* Sn₃O₄ (tritin tetraoxide) (P2₁/c, no. 14), Cd_Sn (6-fold site), 1 out of 12: rVV10 calculated widest gap near the Fermi level 1.640 eV, calculated gap between filled and empty levels 0.000 eV; vs measured: Sn3O4 (P21/c): band gap 2.61 eV (nanostructure, diffuse reflectance)
* InAl₂NAs₂(010) (Cm, no. 8), 7.5 Å thick film: r²SCAN calculated smallest direct gap 1.495 eV
* RbLiCrO₄ (P6₃, no. 173), Pt_Li, 1 out of 6: r²SCAN+rVV10 net spin moment of the cell 1 μB, largest spin moment on one atom 0.813 μB
* TaMn₃Cr₂ (Cmmm, no. 65): PBEsol+DMFT calculated band gap 0.00 eV
* CsNbCl₆ (caesium hexachloroniobate(V)) (R-3m, no. 166), W_Nb, 1 out of 4: vdW-DF net spin moment of the cell 1 μB, largest spin moment on one atom 0.749 μB
* Mg₃PtAu₂ (P4/mmm, no. 123): PET-MAD-S 1.6 (machine-learned potential) (remark: without LO-TO splitting) highest zone-center phonon 293 cm⁻¹
* Ta3Al (Pm-3n), Zr substituting for Ta, 1 in 24: r²SCAN+rVV10 density of states within about 0.4 eV of the Fermi level 1.119 states/eV per atom
* Hf4GaGeC2 (P-6m2), Cl substituting for C, 1 in 8: r²SCAN substitution energy 2.59 eV
* post-perovskite magnesium metasilicate, Br_O (site 2 of 2), 1 out of 36: r²SCAN+D3(BJ)-ATM substitution energy 11.14 eV
* Hf₅Zr₂N₇ (I4/mmm, no. 139), Pb_Hf (site 1 of 3), 20% Pb doping: PBEsol density of states within about 0.4 eV of the Fermi level 0.246 states/eV per atom
* RbMgBiCl₆ (P312, no. 149), Liᵢ⁰, 27-atom supercell: EV93 net spin moment of the cell 1 μB, largest spin moment on one atom 0.474 μB
* Ca₃Pt₄Ga₂(010) (C2/m, no. 12), 6.4 Å thick film: r²SCAN calculated band gap 0.00 eV
* AgSbS₂ (silver antimony disulfide) (Pnma, no. 62), (100) surface, 9.3 Å thick film: HISS calculated smallest direct gap 2.018 eV; vs measured: bulk AgSbS2 (miargyrite, monoclinic, Cc): band gap 1.72 eV (powder, diffuse reflectance spectroscopy)
* Ni₆BSn₂(111) (Fm-3m, no. 225), 8.7 Å thick film: HSE06 work function 4.83 eV
* Cu₂ZnGeTeSe₃ (P1, no. 1): r²SCAN energy of mixing from Cu2ZnGeTe4 and Cu2ZnGeSe4 in the I-4 structure 12.83 meV/atom
* LiBa₂CuP₂ (P-6m2, no. 187): r²SCAN formation energy -0.98 eV per atom
* Pt₄Pd₃Al (I4/mmm, no. 139), Al_Pd⁰ (next to 4 Pd and 8 Pt), pure-element reservoirs, 32-atom supercell: rev-vdW-DF2 (remark: doubtful: it includes the strain energy of another functional's geometry) formation energy -2.19 eV
* Rh₈Cu(110) (I4/mmm, no. 139), 11.3 Å thick film: BEEF-vdW (remark: doubtful: it includes the strain energy of another functional's geometry) surface energy 2.23 J/m²
* MnO (P42/mmc): r²SCAN density of states within about 0.4 eV of the Fermi level 0.443 states/eV per atom, spin polarisation near the Fermi level 33.15 %, largest spin moment on one atom 3.444 μB; vs measured: MnO (Fm-3m): ordered moment 5 μB (for Mn, neutron diffraction)
* FeCo₄PdPt₅Cu (Pm, no. 6): PBEsol density of states within about 0.4 eV of the Fermi level 1.053 states/eV per atom, spin polarisation near the Fermi level -52.59 %, largest spin moment on one atom 2.952 μB, energy of mixing from FeCo4Pt6Cu and FeCo4Pd6Cu in the Pmm2 structure -4.925 meV/atom
* VRu2Si (P42/mmc): MS2 density of states within about 0.4 eV of the Fermi level 0.441 states/eV per atom, spin polarisation near the Fermi level 44.28 %, largest spin moment on one atom 1.144 μB
* LaS2 (Pnma), Sb substituting for S (site 2 of 3), 1 in 32: r²SCAN calculated widest gap near the Fermi level 0.286 eV, calculated gap between filled and empty levels 0.000 eV
* Y₃Pt₂Si₃ (Cmcm, no. 63), As_Si (9-fold site), 1 out of 18: r²SCAN density of states within about 0.4 eV of the Fermi level 0.346 states/eV per atom
* CoCu₃(11-20) (P-6m2, no. 187), 3.7 Å thick film: PBEsol calculated band gap 0.00 eV
* SrS₃ (strontium trisulfide) (P-42₁m, no. 113): r²SCAN calculated smallest direct gap 1.900 eV
* IrCo (P-6m2, no. 187): HISS density of states within about 0.2 eV of the Fermi level 0.498 states/eV per atom, spin polarisation near the Fermi level -51.81 %, largest spin moment on one atom 2.254 μB
* VSbO₅ (C2/c, no. 15), Sb_V⁰, pure-element reservoirs, 28-atom supercell: N12 (remark: doubtful: it includes the strain energy of another functional's geometry) formation energy 4.08 eV
* PdZrAs2 (P4/nmm), (100) surface, 9.7 Å film: rVV10 density of states within about 0.2 eV of the Fermi level 0.598 states/eV per atom
* cubic ReO3 (Pm-3m): PBEsol density of states within about 0.4 eV of the Fermi level 0.214 states/eV per atom
* ZrS2 (R-3m): rVV10 volume 23.6 Å³ per atom
* Ba₃SrZn₈Al₂Sn₆ (Fmm2, no. 42): LDA (remark: doubtful) density of states within about 0.4 eV of the Fermi level 0.265 states/eV per atom
* LaAuS₂(010) (C2/m, no. 12), 6.9 Å thick film: HSE03 electron affinity 3.13 eV